DFT results

Cu₂Nb (P6/mmm) by WC => density of states within about 0.2 eV of the Fermi level 0.312 states/eV per atom, mean Fermi velocity 5.175 10⁵ m/s
Mg3HgS4 (P-43m) by PBEsol => volume 23.2 Å³ per atom
Cu₂Ta₃ZrHf₂ (I4mm) by r2SCAN+SOC => density of states within about 0.4 eV of the Fermi level 0.891 states/eV per atom, energy of mixing from HfZr2Cu and HfTa2Cu in the P4/mmm structure 32.64 meV/atom
CuSiAsSe (R3m) by SevenNet-l3i5 (machine-learned potential) => lowest optical phonon at the zone centre (negative if imaginary) 58.65 cm⁻¹
CoPt8 (I4/mmm), -0.75% biaxial strain in the (001) plane by r2SCAN => lowest optical phonon at the zone centre (negative if imaginary) 91.69 cm⁻¹
PdYBa₂O₆ (Fm3̄m) by HSE06 => density of states within about 0.2 eV of the Fermi level 0.805 states/eV per atom
palmierite-type Nb₂Ba₃O₈, (0001)-plane biaxial strain: -1.6% by SevenNet-l3i5 (machine-learned potential) => volume 17.8 Å³ per atom [lab value: unstrained Nb2Ba3O8 (R-3m): volume = 17.29 Å³/atom (diffraction)]
AlIn₃P₃Sb (R3m) by GFN1-xTB (tight binding) => lowest optical phonon at the zone centre (negative if imaginary) -63.40 cm⁻¹
Ga₆InP₇ (R3m), (0001)-plane biaxial strain: +1% by GFN1-xTB (tight binding) => volume 23.2 Å³ per atom
NaKF₂ (R3̄m) by PBEsol => volume 22.9 Å³ per atom
Ga₅P₄As (Imm2) by PET-OMAD-S (machine-learned potential) => volume 20.6 Å³ per atom
AgNaLa₂Ba₂S₆ (Amm2) by EV93 => hole mass (harmonic mean over directions) 1.613 m_e
δ-Sb₂Te, +1.5% (101̄0) biaxial strain, out-of-plane dimension fixed by r2SCAN+D3(BJ) => lowest optical phonon at the zone centre (negative if imaginary) 19.66 cm⁻¹
Pb₂Sb₂O₄BrCl (Amm2) by PBEsol => shear modulus (Hill average) 26.17 GPa, Young's modulus (Hill average) 67.65 GPa, highest zone-centre vibration of the computed cell 548.9 cm⁻¹, energy of mixing from PbSbO2Br and PbSbO2Cl in the Cmcm structure 2.480 meV/atom, Poisson's ratio (Hill average) 0.292, longitudinal speed of sound in a polycrystal 3.487 km/s
CaLa2Se4 (Fd-3m) by PBEsol => static dielectric constant 13.4
CsZnTlF4 (I4mm), +3% uniaxial strain along [001] by LDA => volume 17.1 Å³ per atom
Y2ZrScSn4 (Cm) by PET-MAD-S 1.6 (machine-learned potential) => shear modulus (Hill average) 46.61 GPa, Young's modulus (Hill average) 116.0 GPa, highest zone-centre vibration of the computed cell 207.3 cm⁻¹, energy of mixing from YScSn2 and YZrSn2 in the Amm2 structure 2.316 meV/atom, Poisson's ratio (Hill average) 0.244, longitudinal speed of sound in a polycrystal 4.637 km/s
Ge₂SnTe₃S (Cm) by PET-OMAD-S (machine-learned potential) => shear modulus (Hill average) 14.21 GPa, Young's modulus (Hill average) 37.31 GPa, highest zone-centre vibration of the computed cell 237.1 cm⁻¹, energy of mixing from Ge2SnTe4 and Ge2SnS4 in the C2/m structure 8.166 meV/atom, Poisson's ratio (Hill average) 0.312, longitudinal speed of sound in a polycrystal 2.986 km/s
AlCuC₄N₄ (P4̄3m) by PBEsol (remark: without LO-TO splitting) => highest zone-center phonon frequency 2224 cm⁻¹
CuMgSr (P4/nmm) by HSE06 => volume 27.4 Å³ per atom
Ag₄V₃ (P6/mmm) by HSE06 => calculated band gap 0.00 eV
InVSe2 (P-6m2), +2.25% shear strain between [0001] and [1-100] by HSE06 => lowest optical phonon at the zone centre (negative if imaginary) 23.43 cm⁻¹
TiSrSb (I4/mmm), (110)-plane biaxial strain: -0.5% by r2SCAN => strain normal to the (110) plane 0.189 %
GaAl2As3 (P3m1) by LDA => volume 22.4 Å³ per atom
SnSH₂ (Cm) by LDA => volume 19.0 Å³ per atom
Cs2NaTlF6 (Fm-3m) by B3LYP => volume 19.2 Å³ per atom
Zr2InAl (I-4m2) by PBEsol => elastic constant C13 49.30 GPa, elastic constant C33 183.0 GPa, elastic constant C44 42.32 GPa, Drude plasma energy (mean over directions) 2.981 eV, Drude plasma energy (in the basal plane) 2.555 eV, Drude plasma energy (along c) 3.689 eV
MgGeO₃ (C2/m) by rigid-ion Morse (force field) => bulk modulus 124 GPa [lab value: MgGeO3 (ilmenite, R-3): bulk modulus = 195 GPa (powder, isothermal, diamond anvil cell XRD)]
GaNi₂Zn (P4/mmm) by SevenNet-l3i5 (machine-learned potential) (remark: doubtful: it relaxed to a cell whose proportions differ from the given one's by over 8%) => shear modulus (Hill average) 38.61 GPa, Young's modulus (Hill average) 106.5 GPa, elastic constant C11 201.5 GPa, elastic constant C12 107.8 GPa, elastic constant C13 136.9 GPa, elastic constant C33 160.1 GPa
YAg (Cmcm) by PET-OMAD-S (machine-learned potential) => lowest optical phonon at the zone centre (negative if imaginary) 91.72 cm⁻¹
VNiCoSi₃ (I2₁2₁2₁) by r2SCAN => mean distance from Ni to its 8 nearest neighbours 2.342 Å
Ti6P (P-31m) by LDA => density of states within about 0.2 eV of the Fermi level 0.704 states/eV per atom